Calculations on Mg₃NiO₄ (space group I4/mmm) with r2SCAN+U yield a mass density of 4.39 g/cm3 and an energy above the convex hull of competing phases of -4 meV per atom.

With r2SCAN+rVV10, we obtain for YCoGe (space group Pnma) a theoretical energy gap of 0.00 eV. Experimentally, YCoGe (Pnma) has a band gap of 0 eV (a metal, no gap).